orthorhombic LaScSe<sub>3</sub> (Pnma) | DFT-HSE06 | calculated E<sub>g</sub> (direct): 2.26 eV
orthorhombic HgAs<sub>2</sub> (Pna2<sub>1</sub>) | DFT-HSE06 | calculated E<sub>g</sub> (direct): 0.96 eV
tetragonal MgSnP<sub>2</sub> (P-4m2) | DFT-HSE06 | calculated E<sub>g</sub> (direct): 1.43 eV
monoclinic Ni<sub>2</sub>Te<sub>3</sub>O<sub>8</sub> (C2/c) | DFT-HSE06 | calculated E<sub>g</sub> (direct): 4.40 eV
tetragonal K<sub>4</sub>CaCu<sub>2</sub>O<sub>4</sub> (P4<sub>1</sub>2<sub>1</sub>2) | r2SCAN+U | calculated E<sub>g</sub> (direct): 2.55 eV
TiNbO4 (P21212) | r2SCAN+U | calculated E<sub>g</sub> (direct): 0.43 eV
trigonal CaScAsF<sub>2</sub> (P3m1) | HSEsol | calculated E<sub>g</sub> (direct): 2.50 eV | calculated SOC-corrected band gap: 2.04 eV | density ρ: 3.98 g/cm^3 | energy above the convex hull of competing phases: 230 meV/atom
tsumgallite (gallium oxyhydroxide) | PBE0 | calculated E<sub>g</sub> (direct): 6.21 eV | density ρ: 5.19 g/cm^3 [experiment: density 5.23 g/cm³ (orthorhombic, 298 K); GaO(OH) (Pnma): band gap 4.9 eV (nanostructure, UV-vis absorption)]
monoclinic La<sub>2</sub>TaVO<sub>8</sub> (Cm) | DFT-r2SCAN | calculated E<sub>g</sub> (direct): 2.45 eV
InSbSe (Pm) | DFT-HSE06 | calculated E<sub>g</sub> (direct): 1.67 eV
NaGaO2 (Pna21) | DFT-r2SCAN | calculated E<sub>g</sub> (direct): 3.53 eV
orthorhombic TlTa<sub>3</sub>O<sub>8</sub>F<sub>2</sub> (Cmmm) | DFT-HSE06 | calculated E<sub>g</sub> (direct): 1.96 eV | density ρ: 7.83 g/cm^3 | energy above the convex hull of competing phases: 155 meV/atom